Computed values

VS (Pnma), -0.8% uniaxial strain along [100] | DFT (LDA) | density of states within about 0.2 eV of the Fermi energy 0.935 states/eV per atom
Co8 Fe2 Nb1 (C2/m) | hybrid DFT (HSE06) | computed energy band gap 0.0 eV
Ta2Co9Ni (P4/mmm) | DFT (r2SCAN) | C13 176.9 GPa | C33 291.2 GPa | C44 153.1 GPa | maximum spin magnetic moment on a single atom 1.817 μ_B | νH 0.298 | polycrystalline P-wave velocity 5.659 km s⁻¹
ordered Sr0.5Ca0.5SnO3 (P4/mmm) | evGW0@r2SCAN | computed minimum direct band gap 4.057 eV
ordered MnSe0.2Te0.8 (I-4m2), same cell size and shape as Cd5SeTe4 | hybrid DFT (HSE06) | computed energy band gap 1.5 eV
Ca1 O6 V2 (C2/m), -2.4% isotropic strain within the (001) plane | DD-r2SCANH | computed energy band gap 5.4 eV
C8H9IN2O3 (P-1) | DFT (LDA) (remark: doubtful: it includes the strain energy of another functional's geometry) | formation energy from the elements -0.5 eV atom⁻¹
MoGe2 (P6222) | DFT (LDA) | atomic volume 15 Å^3/atom [expt.: MoGe2 (Pnma): volume = 15.65 Å³/atom (diffraction)]
Ir1 Ni5 (P4/mmm) | DFT (r2SCAN) | computed energy band gap 0.0 eV
UTi2O6 (C2/m) | DFT (PBEsol) | formation energy from the elements -3.2 eV atom⁻¹ [expt.: formation enthalpy = -2978 kJ/mol, or -3.429 eV per atom (for the composition U₀.₉₇Ti₂.₀₃O₆, at 298 K, by oxide melt solution calorimetry)]
Co1 Fe1 Ge4 Y2 (C2), C2-type ordering | SevenNet-0 (machine-learned potential) (remark: doubtful: the cells may differ in a second way, such as a distortion that only some of them made, so their differences needn't come from the stated change) | configurational energy (Amm2 ordering taken as zero) 2.583 meV/atom
C4H20Al4Cl2P2O6 (P-1) | rVV10 (remark: doubtful: the cell isn't fully relaxed) | formation energy from the elements -0.8 eV atom⁻¹